DFT results

Task: estimate the sX-LDA result for SbSeO in I4/mmm, tetragonal.
Answer: calculated energy gap 0.27 eV

Task: estimate the PET-OMat-S (machine-learned potential) result for NiCuAl2 in P4/mmm.
Answer: formation energy -0.44 eV/atom

Task: estimate the PBEsol result for InGaO3 II.
Answer: calculated energy gap 1.49 eV
Experimentally, InGaO3 (β-Ga2O3 type, C2/m) has a band gap of 3.3 eV (approximate).

Task: estimate the BLYP result for Ti3GaN2 in P6_3/mmc, hexagonal (pressure: 10 GPa).
Answer: DOS near E_F (about ±0.4 eV) 0.482 states/eV per atom

Q: What does HSE06 give for Y2Ni3ZnGe4 in P-4m2, tetragonal?
A: The DOS near E_F (about ±0.2 eV) is 0.272 states/eV per atom.

Task: estimate the r2SCAN result for Sn2Pb3Se3Te2 in R-3m, rhombohedral.
Answer: V/N 30.6 Å³/atom

Task: estimate the r2SCAN result for beta-MoSi2 in P6_422, hexagonal.
Answer: V/N 13.3 Å³/atom
Measurements on MoSi2 (I4/mmm) find a volume of 13.42 Å³/atom (diffraction).

Q: What does PET-OMat-S (machine-learned potential) give for Pt3PdNi4 in Pmm2?
A: The formation energy is -0.03 eV/atom.

Q: What does PBEsol give for Li2GeS3 in Imm2, orthorhombic?
A: The median of the optical transition energies is 6.092 eV and the orientationally averaged effective hole mass (harmonic average) is 1.040 m0.

Q: What does rev-vdW-DF2 give for RbHSe in P2_1/m, monoclinic?
A: The V/N is 28.6 Å³/atom.

Q: What does SevenNet-l3i5 (machine-learned potential) give for Ba2SrY3Ag3Sn3 in Imm2, orthorhombic (under biaxial strain of +1% in the (100) plane)?
A: The V/N is 30.1 Å³/atom.

Q: What does SevenNet-l3i5 (machine-learned potential) give for weberite-type La3TaO7 in Cmcm, orthorhombic?
A: The formation energy is -3.39 eV/atom.

Q: What does HSE06 give for MgLa2SiO6 in R-3, rhombohedral (-3.6% biaxial (0001) strain at constant perpendicular cell length) (remark: doubtful)?
A: The orientationally averaged effective hole mass (harmonic average) is 1.702 m0.

Q: What does HSE06 give for Zr3Ga2 in P4/mbm, tetragonal?
A: The V/N is 19.9 Å³/atom.
Experiment gives Zr3Ga2 (P4/mbm) a volume of 19.94 Å³/atom (diffraction).

Task: estimate the OFR2 result for ordered AlP0.5As0.5 in Pmn2_1, orthorhombic (-1.2% [010] uniaxial strain).
Answer: conduction-band effective mass 0.34 m0

Task: estimate the optB88-vdW result for B2 RuGa (under biaxial strain of +1.5% in the (001) plane).
Answer: V/N 14.3 Å³/atom
As measured, unstrained RuGa (Pm-3m) has a volume of 13.64 Å³/atom (diffraction).